Calculated properties

Crystal	Space group	Case	measured	Method	Remark	Result
GaAlBAs3	C2221	-	-	DD-RSH-CAM	-	computed band gap E_g 1.67 eV
HfAg5	P4/mmm	-	-	GGA-PBEsol	-	formation energy per atom 0.01 eV per atom
Rb2KWS4	I-42m	-	-	GGA-PBEsol	doubtful: the cell and its end members may not have kept one structure	mixing enthalpy with respect to I-43m K3WS4 and I-43m Rb3WS4 0.425 meV atom⁻¹
intermetallic Cs2SrMgBi2	P-4m2	-	-	AM05	-	cell volume per atom 43.8 Å3/atom
thallium gallium fluoride (TlGaF6)	R-3	-	-	HSE06+BSE	-	n_BSE(589 nm) 1.707
InRhF6	R-3	-	-	PET-MAD-S 1.6+D3(BJ) (machine-learned potential)	-	G_H 28.18 GPa; isotropic Young's modulus in the Voigt–Reuss–Hill (VRH) scheme 71.33 GPa; elastic modulus C11 77.34 GPa; elastic modulus C12 20.60 GPa; elastic modulus C13 45.46 GPa; elastic modulus C33 96.75 GPa
SrZrO2S	P4mm	-	-	GGA-PBEsol	-	θ_D from elastic constants 380.9 K
intermetallic CuRh3	I4/mmm	-	-	PET-OMAD-S (machine-learned potential)	-	G_H 118.6 GPa; isotropic Young's modulus in the Voigt–Reuss–Hill (VRH) scheme 308.2 GPa; elastic modulus C11 362.7 GPa; elastic modulus C12 205.7 GPa; elastic modulus C13 195.4 GPa; elastic modulus C33 378.2 GPa
Sc6SiGeC2	Fm-3m	-	-	GGA-PBEsol	-	formation energy per atom -0.79 eV per atom
MgZn2O3	P3m1	-	MgZn2O3 (alloy, P63mc): band gap = 3.99 eV (film, optical transmission)	HSE	-	computed band gap E_g 2.84 eV
BaAg5	F-43m	-	-	BLYP	-	formation energy per atom -0.22 eV per atom
lanthanum gold silicide (La2AuSi)	Pmmm	-	-	MACE-MPA-0 (machine-learned potential)	doubtful: it relaxed to a cell whose proportions differ from the given one's by over 8%	bulk modulus 62 GPa
calcium mercury oxide (CaHgO2)	R-3m	+4.5% [11-20] uniaxial strain	-	DD-r²SCANH	-	computed smallest direct gap 5.252 eV
intermetallic ScTaTiFe3	I4/mmm	-	-	DFT-LDA	-	density of electronic states g(E) within roughly 0.4 eV on either side of the Fermi level 0.645 states/eV per atom
scandium(III) sulfide	R-3c	+1.6% (11-20) biaxial strain, out-of-plane dimension fixed	-	GGA-PBEsol	without LO-TO splitting	top zone-centre optical mode 328 cm-1
lithium titanium chloride (Li2TiCl6)	R-3	-	-	SG4	-	average high-frequency dielectric constant 3.693; orientationally averaged refractive index in the long-wavelength limit 1.922; Δn (n_e − n_o) -0.168
dry ice (carbon dioxide)	-	-	volume = 14.82 Å³/atom (150 K, diffraction)	r²SCAN+D3(BJ)	doubtful: two programs disagree under rVV10	cell volume per atom 13.8 Å3/atom
Cd2CuInS4	I-42m	on the lattice of Mg2CuInS4	-	HSE	-	computed smallest direct gap 1.616 eV
mercury zinc telluride (Hg3Zn2Te5)	I-4m2	+2.4% [001] uniaxial strain	-	r²SCAN+D3(BJ)	-	energy relative to the unstrained structure 1.707 meV atom⁻¹; uniaxial stress (+ tensile, − compressive) 0.737 GPa
magnesium cadmium zinc sulfide (MgCdZn3S5)	R3m	+1% [1-100] uniaxial strain	-	GGA-PBEsol	-	unit-cell edge length c 47.94 Å; volumetric mass density 3.902 g/cm3; average nearest-neighbour interatomic distance 2.351 Å; d_min(S–first shell) 2.310 Å; largest S–ligand distance in the first coordination shell 2.510 Å; mean ε_trans -0.314 %
cesium auride oxide	Pm-3m	-	-	GGA-PBEsol	-	bulk modulus 16 GPa
PtSSe	P3m1	-	-	rVV10	-	cell volume per atom 20.4 Å3/atom
ZrRhPdAl	F-43m	-	-	GGA-PBEsol	-	density of electronic states g(E) within roughly 0.2 eV on either side of the Fermi level 0.682 states/eV per atom; ⟨v_F⟩ 3.945 10⁵ m/s; directionally averaged bare plasma frequency 4.199 eV; direction-averaged resistivity scaling figure of merit (ρ_0λ) 11.31 10⁻¹⁶ Ω m²
lithium gold carbide (LiAuC2)	P-6m2	-	-	DFT-LDA	-	cell volume per atom 14.8 Å3/atom